Computed values

r2SCAN+rVV10 gives monoclinic Cl<sub>6</sub>CsI (space group C2/c) a shear modulus G of 7.9 GPa, a tensile modulus of 19.9 GPa, a Poisson's ratio of 0.26, a D<sub>calc</sub> of 3.31 g/cc, a bulk modulus (K) of 13.8 GPa and a universal anisotropic index of 0.18.
r2SCAN gives ErNiSi3 (space group Cmmm) a shear modulus G of 94.2 GPa, a tensile modulus of 228 GPa, a Poisson's ratio of 0.21, a D<sub>calc</sub> of 6.47 g/cc, a bulk modulus (K) of 130 GPa and a universal anisotropic index of 0.12.
r2SCAN gives monoclinic CCa<sub>3</sub>Ir<sub>2</sub> (space group C2/c) a shear modulus G of 23.9 GPa, a tensile modulus of 64.9 GPa, a Poisson's ratio of 0.36, a D<sub>calc</sub> of 6.70 g/cc, a bulk modulus (K) of 70.3 GPa and a universal anisotropic index of 3.5.
r2SCAN gives Heusler AlNi<sub>2</sub>Ta a shear modulus G of 66.7 GPa, a tensile modulus of 181 GPa, a Poisson's ratio of 0.36, a D<sub>calc</sub> of 10.3 g/cc, a bulk modulus (K) of 211 GPa and a universal anisotropic index of 1.5.
r2SCAN predicts that Co4SnSe8 (space group F-43m) has a shear modulus G of 31.6 GPa, a tensile modulus of 81.9 GPa, a Poisson's ratio of 0.30, a D<sub>calc</sub> of 6.02 g/cc, a bulk modulus (K) of 67.5 GPa and a universal anisotropic index of 0.77.
r2SCAN+rVV10 gives rhombohedral Bi<sub>3</sub>SbTe<sub>4</sub>Y<sub>8</sub> (space group R-3m) a shear modulus G of 37.1 GPa, a tensile modulus of 93.3 GPa, a Poisson's ratio of 0.26, a D<sub>calc</sub> of 6.85 g/cc, a bulk modulus (K) of 64.2 GPa and a universal anisotropic index of 1.7.
r2SCAN predicts that cubic H<sub>3</sub>NaNi (space group Pm-3m) has a shear modulus G of 66.0 GPa, a tensile modulus of 155 GPa, a Poisson's ratio of 0.17, a D<sub>calc</sub> of 3.60 g/cc, a bulk modulus (K) of 78.5 GPa and a universal anisotropic index of 0.00. In the lab, it shows a bulk modulus of 69.9 GPa (powder, 295 K, in situ synchrotron XRD on decompression).
r2SCAN predicts that hexagonal EuIn<sub>2</sub> (space group P6<sub>3</sub>/mmc) has a shear modulus G of 34.6 GPa, a tensile modulus of 82.4 GPa, a Poisson's ratio of 0.19, a D<sub>calc</sub> of 7.50 g/cc, a bulk modulus (K) of 42.9 GPa and a universal anisotropic index of 0.30.
r2SCAN predicts that monoclinic FeSeTe (space group P2/m) has a shear modulus G of 28.3 GPa, a tensile modulus of 71.0 GPa, a Poisson's ratio of 0.25, a D<sub>calc</sub> of 6.31 g/cc, a bulk modulus (K) of 44.1 GPa and a universal anisotropic index of 0.98.
r2SCAN+rVV10 predicts that hexagonal Bi<sub>3</sub>Eu<sub>5</sub> (space group P6<sub>3</sub>/mcm) has a shear modulus G of 24.3 GPa, a tensile modulus of 59.4 GPa, a Poisson's ratio of 0.22, a D<sub>calc</sub> of 8.34 g/cc, a bulk modulus (K) of 34.0 GPa and a universal anisotropic index of 0.20.
r2SCAN gives cubic P<sub>3</sub>Sc<sub>3</sub>Zr (space group P2<sub>1</sub>3) a shear modulus G of 60.6 GPa, a tensile modulus of 155 GPa, a Poisson's ratio of 0.28, a D<sub>calc</sub> of 4.25 g/cc, a bulk modulus (K) of 115 GPa and a universal anisotropic index of 0.34.
r2SCAN predicts that orthorhombic AgO<sub>13</sub>P<sub>4</sub>Ta (space group P2<sub>1</sub>2<sub>1</sub>2<sub>1</sub>) has a shear modulus G of 28.1 GPa, a tensile modulus of 67.1 GPa, a Poisson's ratio of 0.19, a D<sub>calc</sub> of 4.01 g/cc, a bulk modulus (K) of 32.9 GPa and a universal anisotropic index of 1.8.
r2SCAN gives orthorhombic BMoRu (space group Pnma) a shear modulus G of 150 GPa, a tensile modulus of 387 GPa, a Poisson's ratio of 0.29, a D<sub>calc</sub> of 9.88 g/cc, a bulk modulus (K) of 302 GPa and a universal anisotropic index of 0.47.
r2SCAN predicts that rhombohedral Au<sub>2</sub>Y<sub>2</sub>Zn<sub>15</sub> (space group R-3m) has a shear modulus G of 47.7 GPa, a tensile modulus of 124 GPa, a Poisson's ratio of 0.29, a D<sub>calc</sub> of 8.57 g/cc, a bulk modulus (K) of 100 GPa and a universal anisotropic index of 0.18.
r2SCAN+U predicts that MnGa2MoO8 (space group Cmmm) has a shear modulus G of 103 GPa, a tensile modulus of 265 GPa, a Poisson's ratio of 0.28, a D<sub>calc</sub> of 5.69 g/cc, a bulk modulus (K) of 188 GPa and a universal anisotropic index of 2.2.
r2SCAN+rVV10 gives GeSe2 (space group Fdd2) a shear modulus G of 12.7 GPa, a tensile modulus of 31.7 GPa, a Poisson's ratio of 0.25, a D<sub>calc</sub> of 4.38 g/cc, a bulk modulus (K) of 19.5 GPa and a universal anisotropic index of 1.2. In the lab, GeSe2 (amorphous) shows a shear modulus of 10 GPa, a Young's modulus of 27.5 GPa and a density of 4.22 g/cm³.